{"formula": "Ta₂V₂GeSi", "sg": "P4mm", "xc": "DFT-PBEsol", "density of states within about 0.4 eV of the Fermi level [states/eV per atom]": 0.564}
{"formula": "Pt₂AuZn", "sg": "P4/mmm", "xc": "DFT-r2SCAN", "energy of formation [eV per atom]": -0.3}
{"formula": "BiSeI", "sg": "P6₃mc", "xc": "optPBE-vdW", "volume [Å³ per atom]": 37, "lab value": "BiSeI (Pnma): volume = 32.34 Å³/atom (293 K, diffraction)"}
{"formula": "wolframite-type MgWO₄", "xc": "DFT-PBEsol", "mean electron mass [electron masses]": 2.18}